Q: What does SevenNet-l3i5 (machine-learned potential) give for BaHfZn2 (P4/mmm) (+2% uniaxial strain along [110]) (remark: doubtful: it relaxed to a cell whose proportions differ from the given one's by over 8%; without LO-TO splitting)?
A: The highest optical phonon frequency at Γ is 164 cm^-1.

Task: estimate the SevenNet-l3i5 (machine-learned potential) result for Au₇O₄Tl (#12) (remark: without LO-TO splitting).
Answer: highest optical phonon frequency at Γ 598 cm^-1

Q: What does PET-MAD-S 1.6 (machine-learned potential) give for C₅Si₄Ta (#160) (remark: without LO-TO splitting)?
A: The highest optical phonon frequency at Γ is 869 cm^-1.

Task: estimate the PET-OMat-S (machine-learned potential) result for Al₅C₄Si₂Ta (#164) (remark: without LO-TO splitting).
Answer: highest optical phonon frequency at Γ 603 cm^-1

Q: What does DFT (LDA) give for an isolated sheet of molybdenum disulphide (remark: without LO-TO splitting)?
A: The highest optical phonon frequency at Γ is 476 cm^-1.

Task: estimate the MACE-MPA-0 (machine-learned potential) result for Co₂RuSi₆ (#164) (remark: without LO-TO splitting).
Answer: highest optical phonon frequency at Γ 355 cm^-1

Task: estimate the DFT-PBE result for silicon (#217) (+3.6% uniaxial strain along [001]) (remark: without LO-TO splitting).
Answer: highest optical phonon frequency at Γ 498 cm^-1
Experimentally, unstrained Si (diamond cubic, Fd-3m) has a highest zone-centre phonon of 520 cm⁻¹ (single crystal, micro-Raman).

Q: What does MACE-MPA-0 (machine-learned potential) give for CuSn3O4 (P4/mmm) (remark: without LO-TO splitting)?
A: The highest optical phonon frequency at Γ is 494 cm^-1.

Q: What does rVV10 give for Ge₂Sc₂Te₅ (#164) (+2.4% biaxial strain in the (0001) plane, other dimensions held) (remark: without LO-TO splitting)?
A: The highest optical phonon frequency at Γ is 213 cm^-1.

Task: estimate the PET-OMAD-S (machine-learned potential) result for AlBi₂Sc (#166) (remark: without LO-TO splitting).
Answer: highest optical phonon frequency at Γ 182 cm^-1

Task: estimate the Stillinger-Weber (force field) result for ordered HgS₀.₅Se₀.₅ (#156) (remark: without LO-TO splitting).
Answer: highest optical phonon frequency at Γ 341 cm^-1

Q: What does MACE-MPA-0 (machine-learned potential) give for NbNF (Cmmm) (remark: without LO-TO splitting)?
A: The highest optical phonon frequency at Γ is 631 cm^-1.

Q: What does PBEsol+D3(BJ) give for ScGaZnO4 (R3m) (on the lattice of InGaZnO4) (remark: without LO-TO splitting)?
A: The highest optical phonon frequency at Γ is 627 cm^-1.

Q: What does PET-OMat-S (machine-learned potential) give for Ir₆MnNi₅ (#123) (remark: without LO-TO splitting)?
A: The highest optical phonon frequency at Γ is 274 cm^-1.

Task: estimate the DFT-r2SCAN result for Ag2TaNbO6 (R-3) (remark: without LO-TO splitting).
Answer: highest optical phonon frequency at Γ 907 cm^-1

Q: What does DFT-PBE give for ordered Ge₀.₁Si₀.₉ (#160) (remark: without LO-TO splitting)?
A: The highest optical phonon frequency at Γ is 496 cm^-1.

Q: What does Tersoff (force field) give for SiGe (Pm) (-3% uniaxial strain along [001]) (remark: without LO-TO splitting)?
A: The highest optical phonon frequency at Γ is 513 cm^-1.
In experiments on Si0.5Ge0.5 (diamond-type random alloy, Fd-3m), the highest zone-centre phonon is 490 cm⁻¹ (film, 300 K, Raman scattering).

Q: What does PBE+D3 give for BGaP₂ (#160) (remark: without LO-TO splitting)?
A: The highest optical phonon frequency at Γ is 726 cm^-1.

Q: What does DFT-r2SCAN give for MgCr2S4 (Fd-3m) (remark: without LO-TO splitting)?
A: The highest optical phonon frequency at Γ is 384 cm^-1.

Q: What does PET-MAD-S 1.6+D3(BJ) (machine-learned potential) give for CaSe₂ (#139) (+1% uniaxial strain along [001]) (remark: without LO-TO splitting)?
A: The highest optical phonon frequency at Γ is 246 cm^-1.

Task: estimate the DFT-PBE result for wurtzite boron phosphide (#186) (-1.5% uniaxial strain along [11-20]) (remark: without LO-TO splitting).
Answer: highest optical phonon frequency at Γ 815 cm^-1
As measured, unstrained BP (zinc blende, F-43m) has a highest zone-centre phonon of 794 cm⁻¹ (300 K, Raman scattering).

Task: estimate the PBE+D3(BJ) result for hafnium ditelluride (#164) (-1.2% uniaxial strain along [0001]) (remark: without LO-TO splitting).
Answer: highest optical phonon frequency at Γ 186 cm^-1

Task: estimate the DFT-PBE result for CuPt-type In₀.₅Ga₀.₅P (remark: without LO-TO splitting).
Answer: highest optical phonon frequency at Γ 338 cm^-1
In the lab, In0.5Ga0.5P (alloy, F-43m) shows a highest zone-centre phonon of 372 cm⁻¹ (infrared transmission).

Q: What does GFN1-xTB (tight binding) give for GaAlP2 (P3m1) (at 8 GPa) (remark: without LO-TO splitting)?
A: The highest optical phonon frequency at Γ is 458 cm^-1.

Q: What does DFT-PBE give for elpasolite Cs2LiYCl6 (Fm-3m) (remark: without LO-TO splitting)?
A: The highest optical phonon frequency at Γ is 267 cm^-1.

Task: estimate the PET-MAD-S 1.6 (machine-learned potential) result for Nb2Mo2GeSi7 (P4mm) (remark: without LO-TO splitting).
Answer: highest optical phonon frequency at Γ 413 cm^-1

Task: estimate the MACE-MPA-0+D3(BJ) (machine-learned potential) result for ordered Mg₂Ge₀.₅Si₀.₅O₄ (#216) (remark: without LO-TO splitting).
Answer: highest optical phonon frequency at Γ 764 cm^-1

Q: What does DFT-PBEsol give for Li3PS4 (I-42m) (+2% uniaxial strain along [110]) (remark: without LO-TO splitting)?
A: The highest optical phonon frequency at Γ is 528 cm^-1.

Task: estimate the DFT-PBE result for wurtzite indium arsenide (#186) (+1% biaxial strain in the (0001) plane) (remark: without LO-TO splitting).
Answer: highest optical phonon frequency at Γ 194 cm^-1
In experiments on InAs (P63mc), the highest zone-centre phonon is 217.2 cm⁻¹ (nanostructure, 78 K, Raman scattering).

Task: estimate the DFT-PBEsol result for ReW (#221) (remark: without LO-TO splitting).
Answer: highest optical phonon frequency at Γ 92 cm^-1

Task: estimate the PET-OMAD-S (machine-learned potential) result for hcp magnesium (#194) (-2.4% biaxial strain in the (11-20) plane) (remark: without LO-TO splitting).
Answer: highest optical phonon frequency at Γ 274 cm^-1
When unstrained Mg (hcp, P63/mmc) is measured, the highest zone-centre phonon is 7.23 THz (290 K, Γ3+ mode, from force-constant fit to measured phonon data).

Task: estimate the DFT-PBE result for YAlN2 (P4/mmm) (remark: without LO-TO splitting).
Answer: highest optical phonon frequency at Γ 591 cm^-1